HfWN$_{2}$ (P$\bar{6}$m2)
functional: DFT (PBEsol)
remark: without LO-TO splitting
highest-frequency Γ mode without LO–TO splitting: 605 cm-1

Y3Ga2AlN6 (Cm)
functional: SevenNet-l3i5+D3(BJ) (machine-learned potential)
remark: without LO-TO splitting
highest-frequency Γ mode without LO–TO splitting: 668 cm-1

MgGeN2 (R3m)
functional: vdW-DF-cx
remark: without LO-TO splitting
highest-frequency Γ mode without LO–TO splitting: 782 cm-1

MgZnAsF (P$\bar{6}$m2)
functional: PBE+D3
remark: without LO-TO splitting
highest-frequency Γ mode without LO–TO splitting: 321 cm-1

AgF (Pm-3m), +1% biaxial strain in the (001) plane
functional: DFT (PBEsol)
remark: without LO-TO splitting
highest-frequency Γ mode without LO–TO splitting: 153 cm-1
experiment: unstrained AgF (NaCl structure, Fm-3m): zone-centre TO phonon 5.1 THz

HfSiO$_{4}$ (P$\bar{6}$m2), biaxially strained by -1% in the (10$\bar{1}$0) plane
functional: DFT (r2SCAN)
remark: without LO-TO splitting
highest-frequency Γ mode without LO–TO splitting: 1214 cm-1
experiment: unstrained HfSiO4 (I41/amd): highest zone-centre phonon 1022 cm⁻¹ (powder, Raman spectroscopy)

ZnTe (F$\bar{4}$3m)
functional: PET-OMat-S (machine-learned potential)
remark: without LO-TO splitting
highest-frequency Γ mode without LO–TO splitting: 166 cm-1
experiment: highest zone-centre phonon 176.8 cm⁻¹ (inelastic neutron scattering at room temperature)

Fe$_{3}$PtNi$_{8}$ (Pmmm)
functional: EAM (force field)
remark: without LO-TO splitting
highest-frequency Γ mode without LO–TO splitting: 307 cm-1

wurtzite CdTe
functional: DFT (PBEsol)
remark: without LO-TO splitting
highest-frequency Γ mode without LO–TO splitting: 144 cm-1
experiment: CdTe (F-43m): highest zone-centre phonon 141 cm⁻¹ (Raman scattering)

LuIn$_{2}$GaO$_{6}$ (R3)
functional: DFT (PBE)
remark: without LO-TO splitting
highest-frequency Γ mode without LO–TO splitting: 587 cm-1

NbP (I4$_{1}$md)
functional: MACE-MPA-0 (machine-learned potential)
remark: without LO-TO splitting
highest-frequency Γ mode without LO–TO splitting: 280 cm-1
experiment: highest zone-centre phonon 389.2 cm⁻¹ (non-centrosymmetric body-centred tetragonal (NbAs type), single crystal, 300 K, polarized micro-Raman)

GdCu (Pm$\bar{3}$m)
functional: PET-OMat-S (machine-learned potential)
remark: without LO-TO splitting
highest-frequency Γ mode without LO–TO splitting: 119 cm-1

Ti$_{2}$Ga (P6$_{3}$/mmc)
functional: DFT (PBE)
remark: without LO-TO splitting
highest-frequency Γ mode without LO–TO splitting: 296 cm-1

TiTaCo2 (P4/mmm)
functional: PET-OMat-S (machine-learned potential)
remark: without LO-TO splitting
highest-frequency Γ mode without LO–TO splitting: 270 cm-1

Ge$_{2}$CO$_{2}$ (I$\bar{4}$m2), -3% biaxial (001) strain at constant perpendicular cell length
functional: PBE+D3(BJ)
remark: without LO-TO splitting
highest-frequency Γ mode without LO–TO splitting: 823 cm-1

BaCaZr$_{2}$O$_{6}$ (Amm2)
functional: SevenNet-0 (machine-learned potential)
remark: without LO-TO splitting
highest-frequency Γ mode without LO–TO splitting: 745 cm-1

GeSn$_{2}$N$_{4}$ (P2$_{1}$/m)
functional: PET-MAD-S 1.6 (machine-learned potential)
remark: without LO-TO splitting
highest-frequency Γ mode without LO–TO splitting: 844 cm-1

TaW$_{3}$ (Cmmm)
functional: DFT (PBEsol)
remark: without LO-TO splitting
highest-frequency Γ mode without LO–TO splitting: 212 cm-1

Sc5AlN6 (R32)
functional: DFT (PBEsol)
remark: without LO-TO splitting
highest-frequency Γ mode without LO–TO splitting: 660 cm-1

PtFe4 (I4/mmm)
functional: EAM (force field)
remark: without LO-TO splitting
highest-frequency Γ mode without LO–TO splitting: 292 cm-1

2H-MoTe2 (P63/mmc), -1% biaxial strain in the (0001) plane
functional: rev-vdW-DF2
remark: without LO-TO splitting
highest-frequency Γ mode without LO–TO splitting: 286 cm-1
experiment: unstrained MoTe2 (P63/mmc): highest zone-centre phonon 290 cm⁻¹ (micro-Raman)

ScNbO$_{4}$ (P$\bar{4}$m2)
functional: DFT (PBEsol)
remark: without LO-TO splitting
highest-frequency Γ mode without LO–TO splitting: 659 cm-1

TaAs (I4$_{1}$md), +1.6% biaxial (001) strain at constant perpendicular cell length
functional: PET-OMat-S (machine-learned potential)
remark: without LO-TO splitting
highest-frequency Γ mode without LO–TO splitting: 238 cm-1
experiment: unstrained TaAs (non-centrosymmetric body-centred tetragonal, I41md): highest zone-centre phonon 260.9 cm⁻¹ (single crystal, 300 K, polarized Raman scattering)

YSi$_{2}$TaO$_{8}$ (I$\bar{4}$m2), shear strain of +4.5% between the [001] and [110] directions
functional: DFT (PBEsol)
remark: without LO-TO splitting
highest-frequency Γ mode without LO–TO splitting: 1050 cm-1

AgAlSeS (I2$_{1}$2$_{1}$2$_{1}$), biaxially strained by -1% in the (001) plane
functional: DFT (PBEsol)
remark: without LO-TO splitting
highest-frequency Γ mode without LO–TO splitting: 422 cm-1

trigonal Te
functional: DFT (LDA)
remark: without LO-TO splitting
highest-frequency Γ mode without LO–TO splitting: 124 cm-1
experiment: highest zone-centre phonon 141 cm⁻¹ (Raman at room temperature)

hexagonal close-packed Ru, biaxially strained by -2.4% in the (10$\bar{1}$0) plane
functional: DFT (PBE)
remark: without LO-TO splitting
highest-frequency Γ mode without LO–TO splitting: 293 cm-1

Ba$_{2}$ZrSnO$_{6}$ (P4/mmm)
functional: SevenNet-l3i5 (machine-learned potential)
remark: without LO-TO splitting
highest-frequency Γ mode without LO–TO splitting: 672 cm-1

KCuTiN2 (P-4m2, no. 115), (001) in-plane biaxial strain of +0.5%
functional: DFT (PBEsol)
remark: without LO-TO splitting
highest-frequency Γ mode without LO–TO splitting: 536 cm-1

ScRuCd2 (Fm-3m)
functional: DFT (PBE)
remark: without LO-TO splitting
highest-frequency Γ mode without LO–TO splitting: 210 cm-1

Hf$_{8}$Mo$_{4}$CN$_{3}$ (P$\bar{3}$m1)
functional: PET-OMAD-S (machine-learned potential)
remark: without LO-TO splitting
highest-frequency Γ mode without LO–TO splitting: 607 cm-1

ZrS$_{2}$ (P4$_{2}$/nmc)
functional: PET-MAD-S 1.6 (machine-learned potential)
remark: without LO-TO splitting
highest-frequency Γ mode without LO–TO splitting: 385 cm-1
experiment: ZrS2 (1T trigonal, P-3m1): highest zone-centre phonon 334 cm⁻¹ (300 K, micro-Raman spectroscopy)